{"compound": "IrZn2Cu4", "space_group": "R3m", "method": "r²SCAN", "crystallographic density D_x [g cm⁻³]": 10.77, "average nearest-neighbor distance [Å]": 2.556, "lattice parameter along the a axis [Å]": 2.649, "c [Å]": 43.92, "average of the 12 shortest interatomic distances from the Ir site [Å]": 2.645}
{"compound": "ZnCd3TeSe3", "space_group": "R3m", "method": "HSE", "crystallographic density D_x [g cm⁻³]": 5.506, "average nearest-neighbor distance [Å]": 2.581, "lattice parameter along the a axis [Å]": 8.663, "c [Å]": 10.68, "average of the 4 shortest interatomic distances from the Zn site [Å]": 2.540}
{"compound": "BaCaCd4As4", "space_group": "Cmmm", "method": "r²SCAN", "crystallographic density D_x [g cm⁻³]": 6.036, "average nearest-neighbor distance [Å]": 2.920, "lattice parameter along the a axis [Å]": 6.067, "b-axis lattice constant [Å]": 13.91, "c [Å]": 6.041, "average of the 8 shortest interatomic distances from the Cd site [Å]": 2.908}
{"compound": "Fe4Cd3Ge", "space_group": "P4/mmm", "method": "GGA-PBEsol", "crystallographic density D_x [g cm⁻³]": 9.207, "average nearest-neighbor distance [Å]": 2.638, "lattice parameter along the a axis [Å]": 2.825, "c [Å]": 14.31, "average of the 8 shortest interatomic distances from the Cd site [Å]": 2.786}
{"compound": "In2Ga3N2Sb3", "space_group": "R3m", "method": "r²SCAN", "crystallographic density D_x [g cm⁻³]": 5.913, "average nearest-neighbor distance [Å]": 2.361, "lattice parameter along the a axis [Å]": 4.000, "c [Å]": 50.58, "average of the 4 shortest interatomic distances from the N site [Å]": 2.281}
{"compound": "BaVMnP2", "space_group": "C2", "method": "GGA-PBEsol", "crystallographic density D_x [g cm⁻³]": 5.477, "average nearest-neighbor distance [Å]": 2.487, "lattice parameter along the a axis [Å]": 5.329, "b-axis lattice constant [Å]": 16.00, "c [Å]": 7.034, "angle β between the conventional lattice vectors a and c [deg]": 112.3}
{"compound": "RuIr6Ag3", "space_group": "P3m1", "method": "r²SCAN", "crystallographic density D_x [g cm⁻³]": 17.51, "average nearest-neighbor distance [Å]": 2.680, "lattice parameter along the a axis [Å]": 2.745, "c [Å]": 22.94, "average of the 12 shortest interatomic distances from the Ir site [Å]": 2.747}
{"compound": "PtTe", "space_group": "P63/mmc", "experimental value": "a = 4.111, c = 5.446 Å (diffraction)", "method": "r²SCAN", "crystallographic density D_x [g cm⁻³]": 12.25, "average nearest-neighbor distance [Å]": 2.816, "lattice parameter along the a axis [Å]": 4.240, "c [Å]": 5.620, "average of the 8 shortest interatomic distances from the Pt site [Å]": 2.819}